First-principles data

Formula  Symmetry  experimental value  Theory  Volume [Å³ per atom]
AlIn₃  Pm3̄m, No. 221  -  PBE  25.3
WMoN₂  P3m1, No. 156  -  SevenNet-0 (machine-learned potential)  12.0
La₂ScAlO₆  Cm, No. 8  -  SevenNet-l3i5 (machine-learned potential)  15.5
orthorhombic tridymite (SiO₂)  C222₁, No. 20  volume = 15.08 Å³/atom (diffraction)  PBE  15.7
EuVSe₄  I4₁/amd, No. 141  -  SevenNet-0 (machine-learned potential)  31.0
NbSnS₂Se₂  Pm, No. 6  -  PBE+D3(BJ)  23.0
HfTaZr₂Ti₄Si₈  Cm, No. 8  -  PET-OMat-S (machine-learned potential)  15.9
KNa5Au2O2  I4/mmm  -  PBEsol  20.3
rocksalt ZnO  Fm3̄m, No. 225  ZnO (P63mc): volume = 11.90 Å³/atom (293 K, diffraction)  r²SCAN  9.7
CuCrBr₄  P2/m, No. 10  -  rVV10  24.8
CuNiSn₈  C222, No. 21  -  r²SCAN  23.3
Na₆AuAgO₄  Cmmm, No. 65  -  r²SCAN  17.8
CdAlGaS₄  C2, No. 5  -  r²SCAN  22.7
Ti₂TaMo₃  Cmmm, No. 65  -  PET-OMAD-S (machine-learned potential)  15.7
DyFe₂Ge₂  I4/mmm, No. 139  volume = 16.36 Å³/atom (diffraction)  PBE  16.2
B2 NiAl  -  volume = 11.96 Å³/atom (diffraction)  PBE  12.1